{"compound": "LaScNiS3", "space_group": "P21/m", "system": "(010) surface, 3.7 Å film", "method": "DFT (r2SCAN)", "electron affinity [eV]": 3.1}
{"compound": "LaVO4", "space_group": "P21/c", "system": "Nb substituting for V, 1 in 4", "method": "r²SCAN+rVV10", "calculated widest gap near the Fermi level [eV]": 3.904, "calculated gap between filled and empty levels [eV]": 3.904, "observed": "LaVO4 (P21/c): optical gap = 3.4 eV (roughly, from a Tauc plot that assumes an indirect gap, at room temperature, by diffuse reflectance, on a polycrystal)"}
{"compound": "Rh4CoAl5", "space_group": "P4/mmm", "method": "hybrid DFT (HSE06)", "net moment [μB/atom]": 0.1}
{"compound": "Cs2Rb2HgBi2", "space_group": "R-3m", "method": "r²SCAN+SOC", "volume [Å³/atom]": 55}
{"compound": "Cu2ZnSnS4", "space_group": "I-42m", "system": "As substituting for Sn, 1 in 4", "method": "r²SCAN+SOC", "remark": "doubtful: it includes the strain energy of another functional's geometry", "substitution energy [eV]": 1.7}
{"compound": "Zn4SSe3", "space_group": "P3m1, trigonal", "system": "(11-20) surface plane, film thickness 9.8 Å", "method": "hybrid DFT (HSE06)", "ionization energy [eV]": 6.5}
{"compound": "V3B2", "space_group": "P4/mbm, tetragonal", "system": "Te-on-B substitution, 1 out of 12", "method": "DFT (r2SCAN)", "substitution energy [eV]": 5.8}
{"compound": "Ga2Zn3Mg3", "space_group": "Cmcm, orthorhombic", "system": "(110) surface plane, film thickness 7.7 Å", "method": "PET-OMAD-S (machine-learned potential)", "remark": "doubtful: the cell, or its vacuum, may be too small for this result", "surface energy [J/m2]": 0.7}
{"compound": "CuNiRu", "space_group": "P3m1, trigonal", "method": "DFT (r2SCAN)", "lattice constant a [Å]": 2.587, "lattice constant c [Å]": 6.225}
{"compound": "Ir4LaB4", "space_group": "P42/n, tetragonal", "method": "rev-vdW-DF2", "density of states within about 0.4 eV of the Fermi level [states/eV per atom]": 0.344}
{"compound": "Ni4Ti3As4", "space_group": "I-42m, tetragonal", "system": "neutral He interstitial defect, 33-atom supercell, referenced to the pure elements", "method": "DFT-PBEsol", "defect formation energy [eV]": 0.9}
{"compound": "Bi4Mg2EuSr", "space_group": "Cmcm, orthorhombic", "method": "DFT-PBEsol", "net moment [μB/atom]": 0.9}
{"compound": "Cd4Zn2SeS3Te2", "space_group": "Cm", "method": "DFT (r2SCAN)", "remark": "doubtful: it includes the strain energy of another functional's geometry", "energy of mixing from Cd2ZnS2Te and Cd2ZnSe2Te in the P3m1 structure [meV/atom]": 9.067}
{"compound": "In2GaN3", "space_group": "Cc, monoclinic", "method": "GW (G₀W₀@HSE06)", "calculated band gap [eV]": 1.1}
{"compound": "ZnCaSbH", "space_group": "R3m, rhombohedral", "method": "DFT-PBEsol", "volume [Å³/atom]": 21}
{"compound": "Fe2Ba2OSe2F2", "space_group": "I4/mmm, tetragonal", "system": "(100) surface plane, film thickness 4.1 Å", "method": "DFT-PBEsol", "electron affinity [eV]": 4.1}
{"compound": "Al3AgSc3Ge2", "space_group": "P-62m, hexagonal", "system": "(10-10) surface plane, film thickness 17.5 Å", "method": "hybrid DFT (HSE06)", "density of states within about 0.2 eV of the Fermi level [states/eV per atom]": 0.376}
{"compound": "In5Te2SeS2", "space_group": "R-3m, rhombohedral", "method": "DFT-PBEsol", "volume [Å³/atom]": 25}
{"compound": "GaHf4GeC2", "space_group": "P-6m2, hexagonal", "system": "F-on-C substitution, 1 out of 8", "method": "DFT-PBEsol", "substitution energy [eV]": -0.1}
{"compound": "Pd2CoSe4", "space_group": "C2/m, monoclinic", "method": "DFT-PBEsol", "density of states within about 0.4 eV of the Fermi level [states/eV per atom]": 0.636, "shear modulus (Hill average) [GPa]": 31.33, "Young's modulus (Hill average) [GPa]": 86.07, "highest zone-centre vibration of the computed cell [cm⁻¹]": 218.5, "energy of mixing from Pd3Se4 and Co3Se4 in the C2/m structure [meV/atom]": 20.99, "Poisson's ratio (Hill average)": 0.374}
{"compound": "NiRhF6", "space_group": "P312", "method": "DFT (r2SCAN)", "largest spin moment on one atom [μB]": 1.809}
{"compound": "Sn2NiAuBa", "space_group": "P4/nmm, tetragonal", "system": "(100) surface plane, film thickness 4.7 Å", "method": "DFT (r2SCAN)", "mean distance to the nearest neighbour [Å]": 2.673, "distance between the film's outermost nuclei [Å]": 3.721, "shortest distance between two atoms [Å]": 2.473}
{"compound": "AgCa2TeO6", "space_group": "P1, triclinic", "system": "neutral antisite Te on the Ca sublattice (site 1 of 2), 30-atom simulation cell", "method": "DFT-PBEsol", "density of states within about 0.4 eV of the Fermi level [states/eV per atom]": 0.247}
{"compound": "thallium hexachloroplatinate", "space_group": "Fm-3m, cubic", "system": "(111) surface plane, film thickness 5.6 Å", "method": "DFT-PBEsol", "ionization energy [eV]": 6.6}
{"compound": "Pd4ScLa2Sb3", "space_group": "P-4m2, tetragonal", "system": "Ag-on-Pd substitution (site 2 of 3), 25% Ag-doped", "method": "MGGAC", "density of states within about 0.4 eV of the Fermi level [states/eV per atom]": 0.434}
{"compound": "Ca6S5", "space_group": "C2/m, monoclinic", "system": "N-on-S substitution (site 3 of 3), 1 out of 15", "method": "hybrid DFT (HSE06)", "remark": "doubtful: it includes the strain energy of another functional's geometry", "substitution energy [eV]": 3.2}
{"compound": "InPt4La", "space_group": "F-43m, cubic", "method": "DFT-PBEsol", "calculated band gap [eV]": 0.0}
{"compound": "Fr2NbF6", "space_group": "P-3m1", "system": "neutral Fr interstitial, 27-atom cell", "method": "DFT-PBEsol", "largest shift of a host atom [Å]": 1.151}
{"compound": "TiSiO4", "space_group": "P21/c", "system": "(001) surface, 9.5 Å film", "method": "DFT-PBEsol", "surface energy [J/m2]": 1.2}
{"compound": "Y4N3", "space_group": "R-3m, rhombohedral", "method": "MACE-MPA-0 (machine-learned potential)", "volume [Å³/atom]": 17}
{"compound": "Ag2Ba2AsSb", "space_group": "P-6m2, hexagonal", "system": "neutral vacancy on the Ba sublattice, 24-atom supercell, referenced to the pure elements", "method": "DFT (LDA)", "remark": "doubtful", "defect formation energy [eV]": 4.0}
{"compound": "W3Pd13", "space_group": "Amm2", "system": "Hf substituting for W (next to 11 Pd and 1 W), 1 in 6", "method": "DFT (r2SCAN)", "lattice constant a [Å]": 7.667, "lattice constant b [Å]": 7.922, "lattice constant c [Å]": 7.942, "mean distance from the doped site to its 12 nearest neighbours [Å]": 2.792, "change in volume per atom [%]": 0.988}